DFT results

TaV2In (Pm-3m, no. 221)
functional: DFT-r2SCAN
volume: 17 Å³/atom

YB3O6 (P-1, no. 2)
functional: r²SCAN+rVV10
volume: 9 Å³/atom

NbWFe4 (P63mc, no. 186)
functional: DFT-r2SCAN
volume: 13 Å³/atom

CoPd14Tl5BH4 (P4/m, no. 83)
functional: DFT-r2SCAN
formation energy: -0.2 eV/atom

Co2IBr3 (P2221)
functional: r²SCAN+U
net magnetic moment: 0.0 μB/atom

ordered GaAs0.25P0.75 (P-43m, no. 215)
functional: a photovoltaic cell's simulation (drift-diffusion, with HSE06's gap and AMSET on r²SCAN's bands)
cell efficiency under the lamp: 14.0 %
fill factor under the lamp: 75 %
short-circuit current per watt under the lamp: 216 mA/W
open-circuit voltage under the lamp: 0.86 V

PdGeF6 (100) surface (Fm-3m, no. 225)
functional: DFT-r2SCAN
surface energy: 0.4 J/m2

CrSiTe3 (R-3), element: Cr
functional: r²SCAN+U+V
mean U by linear response in r2SCAN: 6.34 eV
mean V to the ligands by linear response in r2SCAN: 0.35 eV

LuIrO4 (P21/c, no. 14)
functional: DFT-r2SCAN
calculated band gap: 0.0 eV

LaAuRuO4 (Pmc21, no. 26)
functional: r²SCAN+U
volume: 14 Å³/atom

FeMoO3 (R3c, no. 161)
functional: r²SCAN+U
volume: 11 Å³/atom

NaFe5O8 (Cm, no. 8)
functional: r²SCAN+U
shear modulus: 64 GPa
Young's modulus: 171 GPa

Ni2VTe2 (P4mm, no. 99)
functional: DFT-r2SCAN
density: 7.46 g/cm³
energy above competing phases: 147 meV/atom
cohesive energy: 3.90 eV/atom
states at Fermi level: 0.45 per eV per atom

KBaMnFeVO5(PO4) (C2/m)
functional: r²SCAN+U
density: 3.69 g/cm³

cubic NiP2
functional: DFT-r2SCAN
volume: 13 Å³/atom
experiment: NiP2 (C2/c): volume = 14.59 Å³/atom (diffraction)

Ni2Au (Immm, no. 71)
functional: DFT-r2SCAN
density: 13.45 g/cm³
energy above competing phases: 121 meV/atom
cohesive energy: 4.12 eV/atom
states at Fermi level: 0.88 per eV per atom